First-principles data

r²SCAN gives monoclinic Y₂Ga₃Si₂ in #12 a volume of 19.2 Å³/atom. r²SCAN+rVV10 gives monoclinic RbAuZrS₃ in #11 a volume of 24.4 Å³/atom. r²SCAN+rVV10 predicts that trigonal Li₂CeCl₆ in #163 has a volume of 23.9 Å³/atom. r²SCAN+rVV10 predicts that monoclinic Ce₃OsI₃ in #11 has a volume of 34.9 Å³/atom. r²SCAN gives monoclinic Na₃Li₂AgCl₆ in #12 a volume of 20.3 Å³/atom. r²SCAN gives orthorhombic Sn₂IF₃ in #20 a volume of 23.4 Å³/atom. When Sn2IF3 (Cmcm) is measured, the volume is 22.97 Å³/atom (diffraction). r²SCAN+rVV10 predicts that tetragonal Ba₂GeTe₂F₂ in #115 has a volume of 28.8 Å³/atom. r²SCAN predicts that Mn5Pd6Al in Immm has a volume of 14.7 Å³/atom. r²SCAN predicts that Ca5Sn4 in C2/m has a volume of 30.9 Å³/atom. r²SCAN predicts that tetragonal Pt₆TlSn in #123 has a volume of 16.5 Å³/atom. r²SCAN gives tetragonal La₂AuAl in #123 a volume of 27.4 Å³/atom. r²SCAN gives V5Mn4Ru in P4/mmm a volume of 13.3 Å³/atom.